Computed values

Experimentally, K2PtBr6 (Fm-3m) has a volume of 30.80 Å³/atom (diffraction). Calculations on cubic potassium hexabromoplatinate(IV) with r2SCAN+rVV10 yield a V/N of 29.7 Å³/atom.
With AFQMC on the volume (with the RPA's size correction and r2SCAN's curve), we obtain for GaAlN2 [R-3m] a volume from auxiliary-field quantum Monte Carlo of 8.88 Å³/atom and a B0 (AFQMC) of 262 GPa.
Calculations on CsTlTe2 [I-4m2, tetragonal] with HSE06 yield a calculated minimum direct energy gap of 0.73 eV.
Calculations on Tl2Ag3InTe4 [Pmn21] with r2SCAN+rVV10 yield a V/N of 29.5 Å³/atom.
With r2SCAN, we obtain for CaGeF6 [R-3] a net magnetic moment μ of 0.00 μ_B/atom.
With r2SCAN, we obtain for SrAg2Zn2 [I4/mmm] a minimum directional plasma frequency of 5.63 eV, a free-carrier plasma frequency along the direction where it is highest of 5.92 eV, a vF (rms) of 8.08 10⁵ m/s, a product of bulk resistivity and electron mean free path of 12.6 10⁻¹⁶ Ω m², a product of bulk resistivity and mean free path along the most favourable axis of 11.9 10⁻¹⁶ Ω m² and a resistivity times electron mean free path along the axis where the product is largest of 14.3 10⁻¹⁶ Ω m².
With r2SCAN, we obtain for Gd2Si2Te [R-3m] a V/N of 23.7 Å³/atom.
With r2SCAN+U, we obtain for Cs2Ba2V3F12 [P-3, trigonal] a V/N of 16.0 Å³/atom.